PBEsol predicts that neutral V_Ni in MnFeNi (space group No. 156) (27 atoms per supercell, pure elements as reference) (remark: doubtful) has an E_f of 2.06 eV.
PET-OMAD-S (machine-learned potential) predicts that neutral V_P (next to 3 Ga and 1 In) in In2GaP2As (space group No. 156) (24 atoms per supercell, pure elements as reference) has an E_f of 2.44 eV.
rSCAN gives CuPt-ordered In2PAs(11-20) surface (4.2 Å slab) a conduction band minimum below the vacuum level of 3.58 eV.
rev-vdW-DF2 gives a 2D sheet of ZrSSe (space group No. 156) (3 monolayers) a cleavage energy Ecl of 0.34 J m-2.
PBEsol predicts that TiTaSi4(001) surface (space group No. 13) (4.1 Å slab) has a γ_surf of 2.49 J m-2.
r²SCAN gives P_O in Sr2TiGeO6 (space group No. 225) (1 out of 24) a M_tot per cell of 1 Bohr magnetons and a max. atomic spin moment ms of 0.278 Bohr magnetons.
PBE gives a 2D sheet of orthorhombic germanium selenide (3 monolayers) a valence band maximum below the vacuum level of 4.48 eV. In the lab, GeSe (orthorhombic layered, Pnma) shows an ionisation energy of 5.48 eV (XPS).
PBE+D3 predicts that α-magnesium hydride(100) surface (space group No. 136) (13.5 Å slab) has a conduction band minimum below the vacuum level of 2.72 eV.